DFT results

1. LaLuO3 [P3m1]: r2SCAN calculated Eg 4.52 eV [measured: LaLuO3 (perovskite, Pnma): optical gap 5.6 eV]
2. NiAg4Al5 [P3m1]: mBEEF (remark: doubtful: it includes the strain energy of another functional's geometry) E_form -0.15 eV per atom
3. Nb2SiSTe [P3m1]: RPA@r²SCAN E_form -0.58 eV per atom
4. SrMn2O8 [P-3m1]: HSE06+D3(BJ) CBM effective mass 1.64 m_0
5. MgBe4SSe4 [R3m]: EV93 hole eff. mass (directional harmonic avg.) 0.668 m_0
6. ordered Hf0.75Zr0.25Cu [P4/mmm]: PBEsol E_form -0.10 eV per atom
7. ordered CdSe0.5Te0.5 [P-4m2], uniaxial [100] strain of +1%: PBEsol average volume per atom 31.2 Å³/atom
8. NpAl3 [Pm-3m], uniaxial [110] strain of +4.5%: PBEsol (remark: not the ground state) magnetic moment per atom 0.97 μB per atom
9. BaSr2FeO5 [Immm], magnetic ordering: ferromagnetic: SCAN+rVV10 calculated Eg 0.00 eV
10. Hf4AuCu2Ga [R-3m]: r2SCAN average volume per atom 17.8 Å³/atom
11. ordered CuCo2Sn0.75Si0.25 [R-3m], pressurized to 4 GPa: PET-OMat-S (machine-learned potential) average volume per atom 12.3 Å³/atom
12. C12H24N2Se2 [P-1]: r²SCAN+D3(BJ) CBM effective mass 3.20 m_0
13. KSbF6 [R-3]: SevenNet-l3i5 (machine-learned potential) C44 5.54 GPa, Poisson's ratio (Voigt–Reuss–Hill average) 0.322, polycrystalline P-wave velocity 2.460 km s⁻¹, polycrystalline shear wave velocity 1.260 km s⁻¹, elastic-constant Debye temperature TD 165.0 K
14. SrPtAl [P213]: PBEsol calculated Eg 0.00 eV
15. ScCu4Sn [F-43m]: RPA@r²SCAN E_form -0.22 eV per atom
16. NiCo3 [P4/mmm]: vdW-DF2 magnetic moment per atom 1.41 μB per atom
17. Mg2Mn2S3Se [Cm], +2% uniaxial strain along [001]: HSE06 calculated Eg 3.02 eV
18. Ba7ScBi2O2 [I4/mmm]: vdW-DF-cx calculated Eg 0.00 eV
19. C13H11Br2N2Sb [Cm], (001) biaxial strain, ε∥ = +2%, ε⊥ = 0: HSE06 (remark: doubtful) CBM effective mass 3.46 m_0
20. Cu2MgSnS3Se [Cc]: PBEsol E_form -0.53 eV per atom
21. CaIrGaSn [Cmc2_1], pressurized to 1.5 GPa: HSE06 calculated Eg 0.00 eV
22. MgVCo4Ga2 [P4/mmm]: r2SCAN electronic DOS in a window of about ±0.2 eV centered on the Fermi energy 0.590 states/eV per atom, spin polarization ratio near the Fermi energy 54.67 %, largest single-site spin moment (m_max) 0.562 μ_B
23. Ti2VIr2CoAl2 [I-4]: PET-OMat-S (machine-learned potential) E_form -0.69 eV per atom
24. CrPt4Zn [P4/mmm]: HSE06 (remark: not the ground state; doubtful) C44 86.30 GPa, Poisson's ratio (Voigt–Reuss–Hill average) 0.325, polycrystalline P-wave velocity 4.408 km s⁻¹, polycrystalline shear wave velocity 2.246 km s⁻¹, elastic-constant Debye temperature TD 306.0 K
25. Sc8HfP6 [R-3], pressurized to 1.5 GPa: r2SCAN bulk elastic modulus 81 GPa
26. HfTaAl [P6_3/mmc], at the lattice parameters of HfZrAl: r2SCAN C44 52.01 GPa, Poisson's ratio (Voigt–Reuss–Hill average) 0.251, polycrystalline P-wave velocity 4.116 km s⁻¹, polycrystalline shear wave velocity 2.372 km s⁻¹, elastic-constant Debye temperature TD 288.1 K
27. Ta3RhFe2Al3 [P-62m]: r2SCAN theoretical density 10.62 g cm⁻³, mean NN distance 2.550 angstrom, unit-cell parameter a 7.035 angstrom, lattice constant c 3.058 angstrom, average of the 11 shortest interatomic distances from the Ta site 2.777 angstrom
28. V2Se3SH2 [R3m]: PET-OMAD-S+D3(BJ) (machine-learned potential) (remark: doubtful: it relaxed to a cell whose proportions differ from the given one's by over 8%) E_form -0.64 eV per atom
29. wolframite-type NiWO4, biaxially strained by +1% in the (010) plane: r2SCAN unit-cell parameter a 4.632 angstrom, b lattice parameter 5.611 angstrom, lattice constant c 4.969 angstrom, theoretical density 7.883 g cm⁻³, mean NN distance 1.889 angstrom, minimum first-shell distance around O 1.814 angstrom [measured: NiWO4 (monoclinic wolframite, P2/c): a = 4.599, b = 5.664 Å (300 K, powder XRD, on the paper's own axes)]
30. PtCu3Al4 [Im-3m]: EAM (force field) C11 79.18 GPa, C12 101.4 GPa, C44 53.67 GPa
31. LiHfPtGa [F-43m]: MACE-MPA-0 (machine-learned potential) (remark: without LO-TO splitting) highest-frequency Γ mode without LO–TO splitting 407 cm^-1
32. YAuPd4 [F-43m]: r2SCAN bulk elastic modulus 148 GPa